## tin sulfide SnS (P21/m, monoclinic)
GW (G0W0 from PBEsol) results
calculated band gap Eg: 0.59 eV
experimental value: SnS (alpha-SnS, orthorhombic Pnma): band gap 1.05 eV

## Ba3SrCa4Sn2Si2 (P1, triclinic), 2/2 superlattice
HSE06 results
calculated band gap Eg: 0.71 eV

## LaCmCl6 (P-6, hexagonal)
PBE0-1/3 results
calculated band gap Eg: 7.00 eV

## yttrium silver silicide YAgSi (P63/mmc, hexagonal)
LDA results
calculated band gap Eg: 0.00 eV

## Pt-Al-In compound PtAlIn (P4/mmm, tetragonal), 2/2 superlattice
HSE06 results
calculated band gap Eg: 0.00 eV

## MnFeCoGa (I-4m2), 3 + 3 superlattice
r²SCAN results
calculated band gap Eg: 0.00 eV

## scandium cobalt iridium boride Sc2Co3Ir3B4 (P6/mmm, hexagonal), 1/1 superlattice
LDA (VWN) results
calculated band gap Eg: 0.00 eV

## TaIr (P4/mmm)
HSE06 results
calculated band gap Eg: 0.00 eV

## SiGeS4 (P-3m1), 2 + 2 superlattice
r2SCAN+D3(BJ) results
calculated band gap Eg: 0.93 eV

## Y2TaNbO8 (I-4), 1 + 1 superlattice
PBEsol results
calculated band gap Eg: 3.88 eV

## Sr3Pb3Sn2O2 (R-3m), 2 + 2 superlattice
HISS results
calculated band gap Eg: 0.00 eV

## platinum boride Pt2B (P4/mmm, tetragonal)
r2SCAN-L results
calculated band gap Eg: 0.00 eV

## Ti-Ta-Nb-Bi compound Ti2TaNbBi2 (P21/m, monoclinic), 2/2 superlattice
rSCAN results
calculated band gap Eg: 0.00 eV

## LuSe2 (P4/nmm)
HSE06 results
calculated band gap Eg: 0.00 eV

## Fe-Co compound FeCo4 (I4/m, tetragonal)
TASK results
calculated band gap Eg: 0.00 eV

## Mo2W2Ir2PtAg (Pmm2, orthorhombic), 1/1 superlattice
PBEsol results
calculated band gap Eg: 0.00 eV